Calculated properties

Calculations on NiIn2 in Fm-3m with DFT-r2SCAN yield a mean atomic volume of 19.5 Å3/atom. With WC, we obtain for MgCd3Se4 in P-43m a formation energy per atom of -0.73 eV per atom. Calculations on CaHfSe3 in P-1 with optPBE-vdW (remark: doubtful) yield a direction-averaged hole mass mh (harmonic mean) of 0.365 m₀. With LDA+SOC, we obtain for Re2S2SeTe in P3m1 (remark: doubtful: it includes the strain energy of another functional's geometry) a formation energy per atom of -0.13 eV per atom. With DFT-HSE06, we obtain for B2 rhodium aluminide (+1% uniaxial deformation along [110]) (remark: without LO-TO splitting) an ω_max(Γ) of 291 cm^-1. With DFT-HSE06, we obtain for AlB2-type manganese diboride in P6/mmm a total magnetic moment per atom of 0.00 μB per atom. In the lab, MnB2 (P6/mmm) shows a saturation moment per atom of 0.19 μB (per Mn atom, corrected for Mn3B4 impurity). Calculations on KCuTe in Cmcm with DFT-PBEsol yield a calculated band-gap energy of 1.61 eV. With DFT-HSE06, we obtain for TiSb2 in I4/mmm a mean atomic volume of 20.9 Å3/atom. Experiment gives TiSb2 (I4/mcm) a volume of 21.51 Å³/atom (293 K, diffraction). Calculations on rhodium diarsenide in P21/c with DFT-r2SCAN yield a D_calc of 8.009 g cm⁻³, an average nearest-neighbor distance of 2.437 Å, an a-axis lattice constant of 6.092 Å, a b of 6.105 Å, a lattice constant c of 6.178 Å and an angle between the a and c axes of the conventional cell of 114.2 degrees. When it is measured, the density is 8.15 g/cm³ (arsenopyrite, 298 K). Calculations on In7Pb2 in P-31m with PET-OMat-S (machine-learned potential) yield a mean atomic volume of 28.9 Å3/atom. Calculations on lithium indium ditelluride in P-3m1 (at 4 gigapascals) with DFT (LDA) yield a calculated band-gap energy of 0.00 eV. In experiments on LiInTe2 (chalcopyrite, I-42d) at ambient pressure, the band gap is 1.46 eV. Calculations on Au3NbSeTe3 in R3m with r2SCAN+D3(BJ) yield a mean atomic volume of 29.1 Å3/atom.